MgS2Zn (space group P3m1, trigonal) by rSCAN => volume 21.0 Å³/atom
C5GeSi5Sn (space group Pmm2, orthorhombic) by PBEsol => volume 12.5 Å³/atom
Na2FeO4 (space group Cmcm) by PBEsol => volume 13.6 Å³/atom
SbTa5 (space group P2/m, monoclinic) by PBEsol => volume 18.1 Å³/atom
anorpiment (As2S3) (space group P-1), at 0.5 GPa by r2SCAN+D3(BJ) => volume 23.9 Å³/atom [experiment: As2S3 (P-1) at ambient pressure: volume = 24.42 Å³/atom (diffraction)]
Ba5Mg (space group Cmmm) by PBEsol => volume 50.5 Å³/atom
Cl2CrO2 (space group P21, monoclinic) by HSE06+D3 => volume 23.1 Å³/atom
IrRu7 (space group Fm-3m) by r2SCAN => volume 13.7 Å³/atom
Ga2STe2 (space group Imm2, orthorhombic) by PBEsol => volume 27.9 Å³/atom
Mg3TiZr2 (space group P4/mmm, tetragonal) by r2SCAN => volume 20.8 Å³/atom
Hf6SnBi2 (space group P-62c) by r2SCAN => volume 22.8 Å³/atom
Cd3S3Se2Zn2 (space group Imm2, orthorhombic) by r2SCAN => volume 24.2 Å³/atom